MgSe2 (P63/mmc, #194), Br-for-Se substitution, 1/16 substitution by GGA-PBEsol -> density of electronic states g(E) within roughly 0.4 eV on either side of the Fermi level 0.226 states/eV per atom
HfTaC2 (R-3m) by rev-vdW-DF2 -> density of electronic states g(E) within roughly 0.2 eV on either side of the Fermi level 0.278 states/eV per atom, Fermi-surface average of vF 7.496 10⁵ m/s
NaGaTe2 (I4/mcm), (101) surface, 7.8 Å film by GGA-PBEsol -> average nearest-neighbor distance ⟨dNN⟩ 2.726 Å, geometric slab thickness excluding atomic radii 6.307 Å, minimum atomic pair distance r_min 2.468 Å
ZrSnSSe3 (Cm, #8), sheet, 2 ML by LDA -> cleavage energy Ecl 0.23 J m-2
TlInI2, sheet by r²SCAN (remark: doubtful: it includes the strain energy of another functional's geometry) -> alloy formation energy referenced to the corresponding InI and TlI sheets 1.220 meV per atom
Ga4Al3Sb7 (R3m), neutral Ga-on-Sb antisite (site 7 of 7), 42-atom cell, from the pure elements by LDA (remark: doubtful: it includes the strain energy of another functional's geometry) -> energy of formation 1.60 eV
InAl2 (P-3m1, #164) by GGA-PBE -> cell volume per atom 20.4 Å³/atom
ScAlO3 (R3c, #161) by HSE -> calculated energy gap 6.70 eV
HfPdSi (Pnma, #62) by GGA-PBEsol -> unit-cell parameter a 6.519 Å, b lattice parameter 3.853 Å, length of lattice vector c 7.517 Å; vs experimental value: a = 6.57, b = 3.874, c = 7.565 Å (diffraction, on the paper's own axes)
MgZn2Te3 (P3m1, #156), (11-20)-oriented surface, film thickness 6.5 Å by HSE06@PBE -> VBM depth below vacuum 5.84 eV
SnS (Pnma, #62), (010)-oriented surface, film thickness 6.0 Å by PBE0@PBE -> calculated energy gap 1.76 eV; vs experimental value: bulk SnS (Pnma): band gap 1.1 eV
fcc Al by GGA-PBEsol -> cell volume per atom 16.2 Å³/atom; vs experimental value: volume 16.60 Å³/atom (diffraction)
Al2Cl5F (I4/mmm, #139) by GGA-PBEsol -> CBM effective mass 0.25 m_0
NbW3S8 (Cm) by rev-vdW-DF2 -> density of electronic states g(E) within roughly 0.4 eV on either side of the Fermi level 0.319 states/eV per atom
TaSi3C3Sn (Pmm2, #25), neutral vacancy on the Sn sublattice, simulation box of 32 atoms by GGA-PBE -> density of electronic states g(E) within roughly 0.4 eV on either side of the Fermi level 0.379 states/eV per atom
In2AlGaO6 (R3) by SevenNet-l3i5 (machine-learned potential) -> cell volume per atom 11.3 Å³/atom
Al2PAs (Cm, #8), neutral vacancy on the As sublattice (site 3 of 3), simulation box of 48 atoms by HSEsol -> calculated max. energy gap near EF 0.673 eV, calculated electronic gap between occupied and empty levels 0.456 eV, cell spin magnetic moment 1 μB, highest spin magnetic moment among all atomic sites 0.062 μB
RbNaH2O2 (Pm, #6), neutral vacancy on the H sublattice (site 2 of 2), simulation box of 48 atoms by r²SCAN -> cell spin magnetic moment 1 μB, highest spin magnetic moment among all atomic sites 0.754 μB
ZrLiSiAs (P4/nmm, #129), (100)-oriented surface, film thickness 3.6 Å by GGA-PBE -> electron work function 4.41 eV
Ga2PSb (Pm, #6) by LDA (remark: doubtful: it includes the strain energy of another functional's geometry) -> enthalpy of formation -0.21 eV per atom
Cs4Au6S5 (P31m, #157), neutral Cs interstitial, pure-element reservoirs, 30-atom supercell by PET-MAD-S 1.6 (machine-learned potential) -> energy of formation -0.27 eV
Be2MnCo (Fm-3m, #225), neutral Mn on the Be site, simulation box of 32 atoms by GGA-PBEsol (remark: doubtful) -> density of electronic states g(E) within roughly 0.4 eV on either side of the Fermi level 0.533 states/eV per atom, spin polarization ratio near the Fermi energy -35.62 %, cell spin magnetic moment 20.45 μB, highest spin magnetic moment among all atomic sites 2.633 μB
Sc4Sb3AsSe8Te4 (R3m, #160) by LDA -> cell volume per atom 25.2 Å³/atom
NbReSi (P31m) by GGA-PBE -> unit-cell parameter a 6.864 Å, length of lattice vector c 3.314 Å